DFT results

crystal & space group & theory & result & measured \\
\hline
Mo$_{3}$Rb$_{2}$CsF$_{12}$ & No. 166 & r2SCAN+U & magnetic moment on the molybdenum atom 1.69 Bohr magnetons & - \\
Ni$_{2}$FeTi$_{3}$ & No. 123 & r2SCAN meta-GGA & magnetic moment on the iron atom -1.32 Bohr magnetons; magnetic moment on the nickel atom 0.12 Bohr magnetons & - \\
CoSr$_{2}$O$_{4}$ & No. 64 & r2SCAN+U & magnetic moment on the cobalt atom 2.34 Bohr magnetons & - \\
BaPuO3 & Pnma & r2SCAN+U & magnetic moment on the plutonium atom 3.57 Bohr magnetons & - \\
MnCaSbO$_{6}$ & No. 163 & r2SCAN+U & magnetic moment on the manganese atom 2.53 Bohr magnetons; magnetic moment on the oxygen atom -0.14 Bohr magnetons & - \\
NiGePoO & P4/nmm & r2SCAN+rVV10 & magnetic moment on the nickel atom 0.22 Bohr magnetons & - \\
UY$_{3}$Cs$_{4}$Se$_{8}$ & No. 166 & r2SCAN+rVV10 & magnetic moment on the uranium atom 2.63 Bohr magnetons & - \\
Ag$_{2}$Ni$_{3}$Ba & No. 191 & r2SCAN meta-GGA & magnetic moment on the nickel atom 0.40 Bohr magnetons & - \\
FeCr$_{5}$Ta$_{6}$ & No. 71 & r2SCAN meta-GGA & magnetic moment on the iron atom -0.48 Bohr magnetons & - \\
Ga$_{2}$Pt$_{5}$Ni & No. 55 & r2SCAN meta-GGA & magnetic moment on the nickel atom 0.91 Bohr magnetons & - \\
CrI3 & R-3 & r2SCAN+U+rVV10 & magnetic moment on the chromium atom 3.19 Bohr magnetons; magnetic moment on the iodine atom -0.10 Bohr magnetons & ordered moment 3 μB (for Cr, 4 K, neutron powder diffraction) \\
Gd2W2O7 & I41/a & r2SCAN+U & magnetic moment on the gadolinium atom 6.85 Bohr magnetons; magnetic moment on the tungsten atom 0.97 Bohr magnetons & - \\